Simulation summary

tetragonal Ga2AlAs3 (space group I-4m2) (+3% biaxial (001) strain at constant perpendicular cell length) was studied in GW (G0W0 from PBE), where its theoretical E_gap equals 0.8 eV. KSnP (space group P63mc) (on the lattice of KSnAs) was studied in GW (G0W0 from PBE), where its theoretical E_gap equals 0.7 eV. C54 TiSi2 (space group Fddd) ([001] axis strained by -3%, remaining dimensions unchanged) was studied in PET-OMAD-S (machine-learned potential), where its strain energy Es equals 16.45 meV atom⁻¹ and its uniaxial stress (+ tensile, − compressive) equals -13.42 GPa. Within PBE+U, orthorhombic KScTi2O6 (space group Pmm2) is found to have a direction-averaged hole mass mh (harmonic mean) of 2.181 m0. Within DFT-r2SCAN, monoclinic ordered ZrSi0.5Ge0.5 (space group C2/m) is found to have a D(E) averaged from about 0.2 eV below to about 0.2 eV above EF of 0.382 states/eV per atom and an average band velocity magnitude at EF of 4.118 10⁵ m/s. Within DFT-PBE, PbTiO3 (space group R3m) (+1% uniaxial strain along [0001]) is found to have an average volume per atom of 13 A^3/atom. Experiment gives unstrained PbTiO3 (P4mm) a volume of 12.67 Å³/atom (158 K, diffraction). Within PET-OMat-S (machine-learned potential), trigonal CaCdZnS3 (space group P3m1) is found to have an average volume per atom of 26 A^3/atom. orthorhombic Sc2Se3 (space group Pnma) was studied in PBE0, where its theoretical min. direct gap equals 1.732 eV. In the lab, Sc2Se3 (Fddd) shows a band gap of 2.13 eV. Within DFT-PBE, tetragonal Sr2PtTeO6 (space group I4/m) ((100)-plane biaxial strain: +1.5%) is found to have a lattice constant c of 8.496 Å, a mass density of 7.007 g cm⁻³, a mean distance to the closest neighbouring atom of 2.195 Å, a shortest Pt–X distance (X in the first shell) of 2.067 Å, a longest Pt–X distance (X = first-shell neighbor) of 2.122 Å and a strain component in the direction normal to (100) of -1.612 %. Within DFT-PBEsol, zincblende AlN ((111)-plane biaxial strain: +2%) is found to have an average volume per atom of 11 A^3/atom. In the lab, unstrained AlN (P63mc) shows a volume of 10.43 Å³/atom (diffraction). Within DFT-PBEsol, rhombohedral InGa4AlN6 (space group R3) is found to have a direction-averaged hole mass mh (harmonic mean) of 0.433 m0. Within DFT-PBE, hexagonal ordered Hf0.5Zr0.5N (space group P-6m2) ((0001)-plane biaxial strain: +3%) is found to have a D(E) averaged from about 0.4 eV below to about 0.4 eV above EF of 0.241 states/eV per atom, a strain energy Es of 37.33 meV atom⁻¹ and an average of the two in-plane principal stresses (tension taken as positive) of 16.11 GPa. Within DFT-PBE, a sheet of SnCdSSe (remark: doubtful: it relaxed to a cell whose proportions differ from the given one's by over 8%) is found to have a CBM depth below vacuum of 3.7 eV. rhombohedral ZnSiN2 (space group R3m) ((0001)-plane biaxial strain: -1.6%) was studied in mBJ, where its theoretical min. direct gap equals 1.291 eV. Within MACE-MPA-0+D3(BJ) (machine-learned potential), monoclinic Ga2O3 (+2.4% biaxial (001) strain at constant perpendicular cell length) is found to have a strain energy Es of 13.77 meV atom⁻¹ and an average of the two in-plane principal stresses (tension taken as positive) of 8.159 GPa. tetragonal Zr3GeO8 (space group I-42m) ((001)-plane biaxial strain: -0.8%) was studied in DFT-PBE, where its lattice constant a equals 5.001 Å, its lattice constant c equals 10.63 Å, its mass density equals 5.921 g cm⁻³, its mean distance to the closest neighbouring atom equals 1.952 Å, its shortest Zr–X distance (X in the first shell) equals 2.044 Å and its longest Zr–X distance (X = first-shell neighbor) equals 2.222 Å. In experiments on unstrained Zr3GeO8 (I-42m), a = 5.005, c = 10.55 Å (neutron diffraction). Within MACE-MPA-0 (machine-learned potential), LaBeSbO (space group P4/nmm) is found to have an average volume per atom of 20 A^3/atom. Within bond-order (force field), CdZn4Te5 (space group I-4m2) (+1.5% biaxial strain in the (001) plane) is found to have a strain energy Es of 1.982 meV atom⁻¹ and an average of the two in-plane principal stresses (tension taken as positive) of 0.723 GPa. NbWAl6 (space group Cmmm) was studied in rSCAN, where its theoretical E_gap equals 0.0 eV. Within DFT-r2SCAN, cubic Rb2MnF6 ((111)-plane biaxial strain: +0.8%) is found to have a maximum site-projected spin moment of 2.788 μ_B. rhombohedral TiSi4C5 (space group R3m) was studied in GFN1-xTB (tight binding), where its effective mass of electrons equals 1.72 m0. An isolated sheet of BiSbI6 was studied in DFT-PBEsol, where its lattice constant a equals 7.507 Å, its mean distance to the closest neighbouring atom equals 3.022 Å and its vertical height h between the lowest and highest atoms equals 3.573 Å. Within DFT-HSE06, cubic BN (space group Fm-3m) is found to have a theoretical E_gap of 2.2 eV. In experiments on BN (hexagonal, P63/mmc), the band gap is 5.96 eV (indirect). cubic Ni2AgAl (space group Fm-3m) was studied in PET-OMat-S (machine-learned potential), where its lowest Γ-point phonon frequency excluding acoustic modes (imaginary reported as negative) equals 162.8 cm⁻¹.